{"formula": "kagome-staircase Ni3O8V2", "case": "point defect Zn_V, 1 out of 4", "xc": "HSEsol", "calculated max. energy gap near E_F [eV]": 0.808, "calculated HOMO-LUMO gap [eV]": 0.808, "net magnetic moment of the simulation cell (spin only) [μ_B]": 9, "largest on-site spin moment [μ_B]": 1.690, "measured": "undoped Ni3O8V2 (Kagome staircase, commensurate antiferromagnetic state, Cmce): band gap = 2.35 eV (single crystal, 1.6 K, optical absorption)"}
{"formula": "rhombohedral ordered Ba0.5Sr0.5Te", "sg": "R3m, No. 160", "case": "point defect V_Sr^0, supercell size: 28 atoms", "xc": "hybrid DFT (HSE06)", "remark": "doubtful: a hybrid seldom loses a moment, so this one has probably kept a false state from its start", "calculated max. energy gap near E_F [eV]": 2.428, "net magnetic moment of the simulation cell (spin only) [μ_B]": 0.000, "largest on-site spin moment [μ_B]": 0.000}
{"formula": "M'-O4TaY", "sg": "P2/c, No. 13", "xc": "PBEsol0", "calculated max. energy gap near E_F [eV]": 6.484, "calculated HOMO-LUMO gap [eV]": 6.484, "measured": "optical gap = 5.1 eV (at an unstated temperature, from absorption and luminescence, on a powder)"}
{"formula": "orthorhombic GeO8SiSn2", "sg": "Imm2, No. 44", "xc": "HLE17", "calculated max. energy gap near E_F [eV]": 2.162, "calculated HOMO-LUMO gap [eV]": 2.162}
{"formula": "rhombohedral Br6CsNaPb2", "sg": "R3, No. 146", "case": "point defect V_Na^0, supercell size: 40 atoms", "xc": "DFT (r2SCAN)", "calculated max. energy gap near E_F [eV]": 2.646, "calculated HOMO-LUMO gap [eV]": 0.000}
{"formula": "triclinic Cu8Se15Si4TeZn4", "sg": "P1, No. 1", "xc": "hybrid DFT (HSE06)", "calculated max. energy gap near E_F [eV]": 1.693, "calculated HOMO-LUMO gap [eV]": 1.693}
{"formula": "trigonal AlB2GaN4", "sg": "P3m1, No. 156", "xc": "LAK", "calculated max. energy gap near E_F [eV]": 3.870, "calculated HOMO-LUMO gap [eV]": 3.870}
{"formula": "In6TeS2Se3", "case": "sheet", "xc": "DFT-PBEsol", "calculated max. energy gap near E_F [eV]": 1.442, "calculated HOMO-LUMO gap [eV]": 1.442}
{"formula": "triclinic F6MnSn", "sg": "P-1, No. 2", "xc": "DFT-PBEsol", "calculated max. energy gap near E_F [eV]": 1.037, "calculated HOMO-LUMO gap [eV]": 1.037}
{"formula": "alpha-Al2O3", "case": "point defect Mn_Al, 1 out of 16", "xc": "hybrid DFT (HSE06)", "remark": "doubtful", "calculated max. energy gap near E_F [eV]": 2.857, "measured": "undoped Al2O3 (corundum (alpha), R-3c): optical gap = 8.8 eV (300 K, optical spectroscopy)"}
{"formula": "monoclinic CsRb3Sn2Zn2", "sg": "Pm, No. 6", "case": "point defect Al_Zn, 1 out of 8", "xc": "hybrid DFT (HSE06)", "calculated max. energy gap near E_F [eV]": 0.320, "calculated HOMO-LUMO gap [eV]": 0.320, "net magnetic moment of the simulation cell (spin only) [μ_B]": 1, "largest on-site spin moment [μ_B]": 0.118}
{"formula": "orthorhombic Al2As3Ga2P", "sg": "Pmm2, No. 25", "case": "point defect V_Ga^0 (next to 2 As and 2 P), supercell size: 32 atoms", "xc": "hybrid DFT (HSE06)", "calculated max. energy gap near E_F [eV]": 1.144, "calculated HOMO-LUMO gap [eV]": 0.000, "largest on-site spin moment [μ_B]": 0.238}